alpha-sodium hydroxide in Cmcm, #63
functional: PBE+D3(BJ)-ATM
electron effective mass: 0.48 m₀

Ag$_{3}$Pd in Cmmm, #65
functional: PET-MAD-S 1.6 (machine-learned potential)
average volume per atom: 16.7 Å³/atom

Hf3Si3N8 in R3
functional: GGA-PBEsol
average volume per atom: 11.5 Å³/atom

ordered Si$_{0.5}$Sn$_{0.5}$ in P6$_{3}$mc, #186
functional: CHGNet 0.3.0 (machine-learned potential)
average volume per atom: 27.8 Å³/atom

manganese telluride in P6$_{3}$/mmc, #194, (0001) plane strained biaxially by +2.4%
functional: WC
calculated band gap E$_{g}$: 0.00 eV
measured: unstrained MnTe (NiAs type, P63/mmc): band gap 1.3 eV (bulk crystal)

AuGaF4 in Cmmm
functional: MACE-MPA-0+D3(BJ) (machine-learned potential)
remark: doubtful: it relaxed to a cell whose proportions differ from the given one's by over 8%
average volume per atom: 16.0 Å³/atom

Mg2CdIn2SiO8 in Cm, +1.6% biaxial strain in the (001) plane
functional: r²SCAN
electron effective mass: 0.29 m₀

simple cubic antimony
functional: MS2
remark: doubtful
near-Fermi-level density of states (DOS, window half-width ≈ 0.2 eV): 0.515 states/eV per atom

magnesium silicon nitride in P3m1, #156
functional: GGA-PBEsol
C$_{33}$: 324.0 GPa
C$_{44}$: 57.98 GPa

α-cadmium sulphate in Pmn2$_{1}$, #31, biaxially strained by +3% in the (001) plane, cell otherwise fixed
functional: GGA-PBE
nearest-neighbor distance averaged over all atoms: 1.637 Å
shortest O nearest-neighbour distance: 1.486 Å
longest O–neighbour distance in the first coordination sphere: 1.518 Å

TiPbCSn in P3m1, #156, 4 GPa
functional: LDA
near-Fermi-level density of states (DOS, window half-width ≈ 0.2 eV): 0.720 states/eV per atom
spin polarization near E$_{F}$: 10.57 %
maximum local spin moment: 0.610 Bohr magnetons

ordered CrSe$_{0.5}$Te$_{0.5}$ in Pmn2$_{1}$, #31, +2.4% [100] uniaxial strain
functional: LDA
near-Fermi-level density of states (DOS, window half-width ≈ 0.2 eV): 0.701 states/eV per atom
maximum local spin moment: 3.676 Bohr magnetons

tungsten phosphide in I4$_{1}$md, #109
functional: r²SCAN
near-Fermi-level density of states (DOS, window half-width ≈ 0.2 eV): 0.504 states/eV per atom
average Fermi velocity: 4.902 10⁵ m/s

Pb$_{2}$Cs$_{2}$Br$_{3}$I$_{3}$ in Cmmm, #65, biaxially strained by +1.5% in the (010) plane, cell otherwise fixed
functional: GGA-PBEsol
calculated band gap E$_{g}$: 1.45 eV
measured: Pb2Cs2Br3I3 (alloy, Pnma): band gap 2.17 eV (film, 295 K, optical absorption)

TiSiC$_{2}$ in P3m1, #156
functional: rev-vdW-DF2
remark: doubtful: it includes the strain energy of another functional's geometry
formation energy: -0.19 eV/atom

ordered Ge$_{0.25}$Si$_{0.75}$ in Pm, #6, biaxially strained by -4.5% in the (001) plane, cell otherwise fixed
functional: Tersoff (force field)
ΔE vs. the undeformed cell: 65.91 meV per atom
⟨σ$_{∥}$⟩ (tension positive): -12.44 GPa

BaNbAg2Sb4 in P4mm
functional: LDA
ρ$_{calc}$: 8.015 g cm⁻³
nearest-neighbor distance averaged over all atoms: 2.903 Å
unit cell dimension a: 4.257 Å
lattice parameter c: 10.66 Å
average Nb-site bond length (12 nearest neighbors): 3.119 Å

Pb$_{2}$KPI$_{2}$ in P$\bar{6}$m2, #187, 2 GPa
functional: LDA (VWN)
calculated band gap E$_{g}$: 0.00 eV

MgZn5O6 in P-4m2, +0.75% uniaxial strain along [100]
functional: GGA-PBE
ΔE vs. the undeformed cell: 0.246 meV per atom
applied uniaxial stress (σ > 0 for tension): 0.928 GPa

CrHfN$_{2}$ in P$\bar{6}$m2, #187
functional: LDA
total magnetic moment per atom: 0.43 Bohr magnetons per atom

silicon carbide in P3m1, #156, 3 GPa
functional: GFN1-xTB (tight binding)
direction-averaged hole mass m$_{h}$ (harmonic mean): 0.928 m₀
measured: SiC (6H, P63mc) at ambient pressure: hole mass 1 m_e (single overall value)

ordered AlAs$_{0.5}$Sb$_{0.5}$ in R3m, #160, sheared by +1.2% between the [0001] and [1$\bar{1}$00] axes
functional: GGA-PBEsol
ΔE vs. the undeformed cell: 0.338 meV per atom
τ$_{shear}$: 0.344 GPa

Zr$_{2}$PbBaO$_{6}$ in P4/mmm, #123
functional: MACE-MPA-0 (machine-learned potential)
formation energy: -2.96 eV/atom

SnZrHfSe$_{6}$ in P3m1, #156, (0001) plane strained biaxially by +2%
functional: PBE+D3(BJ)
unit cell dimension a: 3.838 Å
lattice parameter c: 18.00 Å
ρ$_{calc}$: 6.234 g cm⁻³
nearest-neighbor distance averaged over all atoms: 2.709 Å
shortest Hf nearest-neighbour distance: 2.692 Å
longest Hf–neighbour distance in the first coordination sphere: 2.693 Å